Computed values

With PBEsol, we obtain for orthorhombic AlAsGaN (Pmm2) a ΔE_f of -0.38 eV per atom.
Calculations on orthorhombic C10H6As4Se4 (Fmmm) with r2SCAN+D3(BJ) yield a ΔE_f of 0.32 eV per atom.
With PET-MAD-S 1.6 (machine-learned potential), we obtain for Rb2LiRhF6 (Fm-3m) a ΔE_f of -2.68 eV per atom.
Calculations on OsSe2Br12 (C2/m) with rVV10 yield a ΔE_f of -0.44 eV per atom.
With PBEsol, we obtain for hexagonal AsGaHRb (P6_3mc) a ΔE_f of -0.36 eV per atom.
With r2SCAN, we obtain for cubic IrRhW6 (Pm-3) a ΔE_f of 0.04 eV per atom.
Calculations on trigonal Al4Mo3W2 (P-3m1) with PET-OMAD-S (machine-learned potential) yield a ΔE_f of 0.07 eV per atom.
Calculations on cubic GeMo2SiV12 (Fm-3) with PET-OMat-S (machine-learned potential) yield a ΔE_f of -0.18 eV per atom.
With WC, we obtain for tetragonal Co2HfP2 (I4/mmm) a ΔE_f of -0.94 eV per atom.
Calculations on orthorhombic BaPd2Zn5 (Immm) with WC (remark: doubtful: it includes the strain energy of another functional's geometry) yield a ΔE_f of -0.31 eV per atom.
Calculations on rhombohedral In2Se4Sn (R3m) (R3m ordered phase, 30% dissimilar pairs) with PET-MAD-S 1.6 (machine-learned potential) (remark: doubtful: it includes the strain energy of another functional's geometry) yield a ΔE_f of -0.58 eV per atom.
Calculations on tetragonal Be3Hg2S3Te2 (I-4m2) with PBEsol yield a ΔE_f of -0.41 eV per atom.
Calculations on monoclinic HgMgMn2STe3 (Pm) with r2SCAN (remark: not the ground state) yield a ΔE_f of -0.65 eV per atom.
With LDA, we obtain for RbPaF6 (Cmme) (remark: doubtful: it includes the strain energy of another functional's geometry) a ΔE_f of -3.73 eV per atom.
With LDA, we obtain for rhombohedral AsSb2Te4 (R-3m) a ΔE_f of -0.03 eV per atom.
Calculations on GaPdMn2N (P4/mmm) with HSE06 (remark: not the ground state; doubtful: it includes the strain energy of another functional's geometry) yield a ΔE_f of -0.12 eV per atom.
With RPA@r2SCAN, we obtain for C15 Co2Zr a ΔE_f of -0.26 eV per atom. Experiment gives it a formation enthalpy of -107 kJ/mol (298 K, direct synthesis calorimetry).
With PBEsol, we obtain for orthorhombic Hf4Ni (Ibam) a ΔE_f of -0.14 eV per atom.
With PBEsol, we obtain for cubic BPd6Zn2 (Fm-3m) a ΔE_f of -0.40 eV per atom.
With HSE06, we obtain for monoclinic GeSSe3W (Pm) (remark: doubtful: it includes the strain energy of another functional's geometry) a ΔE_f of -0.26 eV per atom.
With PBEsol, we obtain for tetragonal Ag3Au5Ti4 (I4mm) (I4mm ordered phase, 40% dissimilar pairs) a ΔE_f of -0.21 eV per atom.
With PBEsol, we obtain for trigonal Rh3SbZn2 (P-3m1) a ΔE_f of -0.43 eV per atom.
Calculations on NaPbCoH6 (F-43m) with MACE-MPA-0 (machine-learned potential) yield a ΔE_f of -0.07 eV per atom.
With mBEEF, we obtain for rhombohedral C2KO6Tl (R-3) (remark: doubtful: it includes the strain energy of another functional's geometry) a ΔE_f of -1.54 eV per atom.
With LDA, we obtain for rhombohedral CdF6Hf (R-3) (remark: doubtful: it includes the strain energy of another functional's geometry) a ΔE_f of -3.38 eV per atom.
With r2SCAN-L, we obtain for tetragonal Cu3Ni2Pd2Ti (P4mm) (remark: doubtful: it includes the strain energy of another functional's geometry) a ΔE_f of -0.24 eV per atom.
Calculations on Pt7Ni (I4/mmm) with SevenNet-l3i5 (machine-learned potential) (remark: not the ground state) yield a ΔE_f of -0.02 eV per atom.
With optB88-vdW, we obtain for triclinic Ag3AuSb4Te4 (P-1) (P-1 ordered phase, 50% dissimilar pairs) (remark: doubtful: it includes the strain energy of another functional's geometry) a ΔE_f of 0.04 eV per atom.
Calculations on orthorhombic Al3As4In2P (Imm2) with MACE-MPA-0 (machine-learned potential) yield a ΔE_f of -0.38 eV per atom.
Calculations on rhombohedral AsCaGa2O7P (R3) with PBEsol yield a ΔE_f of -1.99 eV per atom.
With PBEsol, we obtain for rhombohedral Mg2Ni9Sc (R-3m) a ΔE_f of -0.26 eV per atom.
Calculations on LaScSb (I4/mmm) with HSE06 (remark: doubtful: it includes the strain energy of another functional's geometry) yield a ΔE_f of -1.03 eV per atom.